Calculated properties

With r²SCAN, we obtain for a (111)-oriented RuEu$_{2}$H$_{6}$ surface (#225) (remark: on (111), next to Eu and Ru) a r2SCAN dissociative adsorption energy of H$_{2}$ (adjacent fragments) of 1.38 eV.

Calculations on a (0001)-oriented Tl$_{2}$HgO surface (#160) with band alignment in G0W0 (on r2SCAN's bands) yield a G0W0 ionization potential of 5.36 eV, an electron affinity from one-shot GW of 4.58 eV, an E$_{v}$(GaAs) − E$_{v}$ (G0W0, lowest-energy facet) of -0.38 eV, a G0W0 limiting barrier height from GaAs of -0.42 eV and a ΔE$_{c}$ relative to GaAs (G0W0, most stable surface) of -0.42 eV.

Calculations on HfCu$_{2}$Ba$_{2}$S$_{5}$ (#12) with HSE yield an energy cost of the most favourable interchange of two atoms of different species of 1.49 eV.

With r²SCAN, we obtain for the (20-1) surface of CuAlTeSe (Cc) a specific surface energy of 0.4 J m-2.

Calculations on VCu$_{2}$RbS$_{4}$ (#40) with HSE yield a calculated bandgap of 2.1 eV. Experiment gives VCu2RbS4 (Ama2) a band gap of 1.45 eV (optical measurement).

Calculations on Y2SiS (Cmcm) with r²SCAN yield a volume of 22 A^3/atom.

Calculations on V$_{2}$InO$_{5}$ (#63) with HSE yield an E$_{form}$ of -2.3 eV per atom.

With r²SCAN, we obtain for digallium tritelluride (Ga$_{2}$Te$_{3}$) (#9) an E$_{form}$ of -0.4 eV per atom. Experiment gives Ga2Te3 (α, F-43m) a formation enthalpy of -239 kJ/mol, or -0.495 eV/atom.

Calculations on AlMgLi$_{4}$ (#71) with r2SCAN+rVV10 yield a bulk modulus K of 28 GPa.

Calculations on NiNbO4 (C2/m) with r²SCAN yield a Wulff shape elongation of 1.02, a Wulff shape flatness of 1.11, a Wulff area ratio A$_{hkl}$/A$_{total}$ for the dominant form of 34 %, an area-weighted mean surface energy from the Wulff construction of 0.793 J m-2, a 5 nm particle formation energy of -1.994 eV per atom and a Wadell sphericity of the Wulff polyhedron of 0.87.

With HSE, we obtain for K$_{6}$Zn$_{4}$O$_{8}$ (#2) a calculated E$_{g}$ (direct) of 3.19 eV.

With r²SCAN, we obtain for the (21-30) surface of Zr5Bi (P-62m) a specific surface energy of 1.4 J m-2.

Calculations on CaNi2Ge2 (I4/mmm) with r²SCAN yield a shear modulus μ of 45 GPa and a tensile modulus of 118 GPa.

Calculations on a (010)-oriented HgCu$_{2}$PbSeS$_{3}$ surface (#8) with r²SCAN yield a specific surface energy of 0.3 J m-2.

Calculations on AlSr$_{2}$NaP$_{3}$ (#12) with HSE yield a calculated E$_{g}$ (direct) of 0.97 eV and a calculated band gap in the presence of spin-orbit coupling of 0.97 eV.

Calculations on Zn$_{2}$GeTe$_{4}$ (#121) with HSE yield a calculated E$_{g}$ (direct) of 1.62 eV and a calculated band gap in the presence of spin-orbit coupling of 0.86 eV.

With r²SCAN, we obtain for Cd$_{2}$Ge$_{2}$As$_{3}$P (#5) a bulk modulus K of 64 GPa.

Calculations on Ta$_{4}$Sr$_{2}$Ba$_{3}$O$_{15}$ (#164) with HSE yield a calculated bandgap of 4.4 eV.

Calculations on Zr$_{16}$Bi$_{15}$YO$_{56}$ (#166) with HSE yield a calculated bandgap of 4.0 eV.

Calculations on Sm2(CN2)3 (R-3c) (no spin) with r2SCAN+rVV10 (remark: 4f levels left out) yield a calculated bandgap of 4.2 eV.

With r²SCAN, we obtain for Zn$_{8}$Cu$_{4}$Ca (#139) a mass density of 7.27 g/cc, an energy above the convex hull of competing phases of 12 meV atom⁻¹, a cohesion energy of 2.44 eV per atom and a density of states at the Fermi energy of 0.34 per eV per atom.

With r2SCAN+rVV10, we obtain for AgY$_{2}$KS$_{4}$ (#63) a minimum eigenvalue of the hole effective-mass tensor of 0.38 m_0, a maximum eigenvalue of the hole effective-mass tensor of 5.71 m_0, a depth of the highest opposite-spin valence state below the valence band maximum of 0.00 eV and an energy separation between the highest and second-highest valence bands at the VBM k-point of 0.24 eV.

Calculations on a Bi-site vacancy (V$_{Bi}$) in tetradymite-type Bi$_{2}$TeSe$_{2}$ with the study of a defect in HSE06 (with r2SCAN+rVV10's lattice and size correction) yield a HSE06 donor ionization energy of 0.64 eV, an acceptor transition level of the defect above the valence band maximum (HSE06) of 0.53 eV and a HSE06 trap depth of the deepest defect level, relative to the nearest band edge of 0.53 eV.

Calculations on In$_{5}$MgLa (#123) with r²SCAN yield a mass density of 6.49 g/cc, an energy above the convex hull of competing phases of 33 meV atom⁻¹, a cohesion energy of 2.87 eV per atom and a density of states at the Fermi energy of 0.36 per eV per atom.